Within HSE06@PBE, GaPSe4 in I-4 (-3.6% biaxial strain in the (001) plane, other dimensions held) is found to have a calculated E_gap of 2.10 eV.
CSi9 in Cm, No. 8 (-3.6% uniaxial strain along [001]) was studied in r2SCAN (remark: doubtful: the gap is so narrow that the bands may be crossed or inverted), where its calculated E_gap equals 0.03 eV.
MnCrOS in Pm, No. 6 was studied in PBE, where its calculated E_gap equals 0.00 eV.
GaTiO3 in R-3, No. 148 was studied in PBEsol, where its calculated E_gap equals 0.00 eV.
Within HSEsol, WMoSTe3 in P3m1 is found to have a calculated E_gap of 0.73 eV.
Y2ScGaAlN5 in Cm (+1.5% uniaxial strain along [100]) was studied in LDA, where its calculated E_gap equals 0.85 eV.
Experimentally, YTaO4 (phase not stated) at ambient pressure has an optical gap of 5.1 eV (absorbance spectrum). YTaO4 in P-4m2 (at 6 GPa) was studied in GW (G0W0@PBE), where its calculated E_gap equals 3.61 eV.
Measurements on unstrained HfSe2 (CdI2 type, P-3m1) find a band gap of 1.13 eV (indirect, optical absorption). Within GW (G0W0@PBE), CdI2-type HfSe2 (+1.6% biaxial strain in the (0001) plane, other dimensions held) is found to have a calculated E_gap of 1.10 eV.
Experiment gives PbSnO3 (Fd-3m) a band gap of 2.8 eV (powder, UV-vis diffuse reflectance). Within GW (G0W0@PBEsol), cubic perovskite PbSnO3 in Pm-3m is found to have a calculated E_gap of 2.17 eV.
Within AM05, Sc2AgAl in F-43m, No. 216 is found to have a calculated E_gap of 0.00 eV.
In the lab, In0.5Ga0.5N (alloy, wurtzite, P63mc) shows a band gap of 1.75 eV (film, 295 K, optical absorption). InGaN2 in R-3m was studied in PBEsol, where its calculated E_gap equals 0.52 eV.
Experimentally, unstrained BN (hexagonal, P63/mmc) has a band gap of 5.9 eV. BN in Fmm2 (-3% uniaxial strain along [001], other dimensions held) was studied in HSE06@PBE, where its calculated E_gap equals 4.87 eV.